Simulation summary

Calculations on monoclinic Cs2Ge2Cl3Br3 (Cm, No. 8) (at 0.5 GPa) with r2SCAN+D3(BJ) yield a directional harmonic mean hole mass ⟨1/mh*⟩⁻¹ of 0.075 mₑ.

Calculations on rhombohedral Ir3La (R-3m, No. 166) (+2% uniaxial strain along [1-100]) with MACE-MPA-0 (machine-learned potential) yield a cell volume per atom of 19.0 Å³ per atom.

Calculations on Ti2MoWSi8 (C222) with GGA-PBE yield a unit-cell parameter a of 8.291 Å, a lattice parameter b of 8.568 Å, a lattice parameter c of 4.687 Å, a ρ_calc of 5.987 g/cc and a mean nearest-neighbor separation of 2.516 Å.

Calculations on TaReTe4 (P-6m2) with optB88-vdW yield an average DOS within approximately ±0.2 eV of the Fermi level of 0.810 states/eV per atom, a VRH shear modulus G of 18.53 GPa, an aggregate Young's modulus Y (VRH) of 47.68 GPa, a stiffness matrix element C11 of 96.69 GPa, a stiffness matrix element C12 of 52.95 GPa and a stiffness matrix element C13 of 7.65 GPa.

With HSE06, we obtain for rhombohedral GeSb2Te4 (R3m, No. 160) a calculated band gap of 0.43 eV.

With GGA-PBE, we obtain for tetragonal Ga4Na (I4/mmm, No. 139) a lowest zone-center optical phonon frequency (negative if imaginary) of 32.51 cm⁻¹.

With LAK, we obtain for rhombohedral ScBiO3 (R3c, No. 161) a cell volume per atom of 14.2 Å³ per atom. Experimentally, ScBiO3 (C2) has a volume of 13.73 Å³/atom (diffraction).

Calculations on trigonal GaIn2N3 (P3m1, No. 156) (-1.5% biaxial strain in the (0001) plane) with PET-OMat-S (machine-learned potential) yield a total energy per atom referenced to zero strain of 5.420 meV/atom and an avg. in-plane stress (+ = tension) of -4.086 GPa.

Calculations on rhombohedral AuPd (R-3m, No. 166) with PET-OMAD-S (machine-learned potential) yield a cell volume per atom of 15.7 Å³ per atom.

Calculations on orthorhombic Cd2PbS3 (Imm2, No. 44) with GGA-PBEsol yield a unit-cell parameter a of 4.183 Å, a lattice parameter b of 13.13 Å, a lattice parameter c of 6.017 Å, a ρ_calc of 5.310 g/cc and a mean nearest-neighbor separation of 2.562 Å.

Calculations on CdI2-type FeBr2 with r2SCAN+rVV10 yield an average DOS within approximately ±0.2 eV of the Fermi level of 0.813 states/eV per atom, an average vF of 1.574 10⁵ m/s, a spin polarisation of the electronic states near the Fermi level of -100 % and a maximum atom-resolved spin moment of 3.577 μB. Experiment gives FeBr2 (P-3m1) an ordered moment of 4.4 μB (CdI2-type, for Fe).

With PBE+D3(BJ), we obtain for trigonal MoWSe3Te (P3m1, No. 156) a formation energy per atom of -0.50 eV/atom.

With PBE+D3(BJ), we obtain for monoclinic PbSiCl6 (C2, No. 5) (-1.2% uniaxial strain along [100]) a calculated band gap of 3.40 eV.

Calculations on tetragonal ordered Hf0.5Ti0.5O2 (P-4m2, No. 115) with GW (G0W0 from PBE) yield a calculated band gap of 3.90 eV. Measurements on Hf0.5Ti0.5O2 (orthorhombic, Pbcn) find an optical gap of 3.42 eV (film, as deposited, indirect allowed transition, XPS Hf:Ti 0.48:0.52, optical absorption).

Calculations on CoPt2PdSi4 (Pm) (-2% biaxial strain in the (100) plane) with PET-OMat-S (machine-learned potential) yield a total energy per atom referenced to zero strain of 9.106 meV/atom and an avg. in-plane stress (+ = tension) of -5.195 GPa.

With GGA-PBEsol, we obtain for Sc2GaAlO6 (R3) (+3% biaxial strain in the (0001) plane) a unit-cell parameter a of 5.256 Å, a lattice parameter c of 13.43 Å, a ρ_calc of 4.383 g/cc, a mean nearest-neighbor separation of 1.979 Å, a minimum first-shell coordination distance d_min of Al of 1.929 Å and a longest Al–neighbour distance in the first coordination sphere of 2.009 Å.

With GGA-PBE, we obtain for rock-salt HfC (+2% uniaxial strain along [001]) (remark: without LO-TO splitting) a highest optical phonon frequency at Γ of 436 cm⁻¹.

With revPBE, we obtain for HfSn3O8 (P-42m) a cell volume per atom of 12.1 Å³ per atom.

With PET-OMat-S (machine-learned potential), we obtain for monoclinic In2AuNi (P2/m, No. 10) (-1.5% biaxial strain in the (100) plane) a total energy per atom referenced to zero strain of 2.694 meV/atom and an avg. in-plane stress (+ = tension) of -1.432 GPa.

With GGA-PBE, we obtain for tetragonal NiCoTiSi6 (I4mm, No. 107) (+3% uniaxial strain along [100]) (remark: doubtful) a total energy per atom referenced to zero strain of 5.406 meV/atom.

With SevenNet-0 (machine-learned potential), we obtain for monoclinic Ga7N2P3As2 (Cm, No. 8) a formation energy per atom of -0.24 eV/atom.

Calculations on rhombohedral LaAlO3 (R-3c) with GGA-PBEsol yield a lowest zone-center optical phonon frequency (negative if imaginary) of 25.85 cm⁻¹, a one-third of the trace of the high-frequency dielectric tensor of 4.756, a direction-averaged n(0) of 2.181 and a ne − no of -0.019. As measured, it has an electronic permittivity of 4.51 (perovskite, single crystal, FTIR reflectivity with factorized TO-LO fit) and a refractive index of 2 (single crystal, at 611 nm).

With HSE06, we obtain for rock-salt GeSe (Fm-3m, No. 225) a calculated band gap of 0.18 eV. When GeSe (Pnma) is measured, the band gap is 1.0 eV (single crystal, optical absorption).

With MACE-MPA-0 (machine-learned potential), we obtain for orthorhombic Zr2ScNaO6 (Amm2, No. 38) (remark: without LO-TO splitting) a highest optical phonon frequency at Γ of 796 cm⁻¹.

Calculations on ε-W2C (-1.2% biaxial strain in the (10-10) plane) with PET-OMat-S (machine-learned potential) yield a cell volume per atom of 12.5 Å³ per atom.

With revPBE, we obtain for Mg3SeTe2 (P-3m1) a directional harmonic mean hole mass ⟨1/mh*⟩⁻¹ of 0.337 mₑ.

Calculations on orthorhombic ordered Mg0.5Cd0.5F2 (Cmmm, No. 65) (+3% biaxial strain in the (010) plane) with GLLB-SC yield a calculated lowest direct band-gap energy E_dir of 7.813 eV.

Calculations on tetragonal ordered Sc0.5In0.5N (P4/nmm, No. 129) with GGA-PBE yield an effective mass of electrons of 0.32 mₑ.

With PBE+D3(BJ), we obtain for a two-dimensional (2D) nanosheet of In2STe2 an average DOS within approximately ±0.2 eV of the Fermi level of 0.306 states/eV per atom.

With GGA-PBEsol, we obtain for rhombohedral ordered Cd0.5Zn0.5Te (R3m, No. 160) a formation energy per atom of -0.37 eV/atom.

With r2SCAN+rVV10, we obtain for tetragonal Sb2Sr2ZnFe2O8 (I4/mmm, No. 139) (remark: doubtful: it includes the strain energy of another functional's geometry) a formation energy per atom of -1.71 eV/atom.

With PET-OMAD-S (machine-learned potential), we obtain for monoclinic TaNO (C2/m, No. 12) (-0.8% biaxial strain in the (001) plane) a cell volume per atom of 13.2 Å³ per atom. When unstrained TaNO (C2/m) is measured, the volume is 13.51 Å³/atom (diffraction).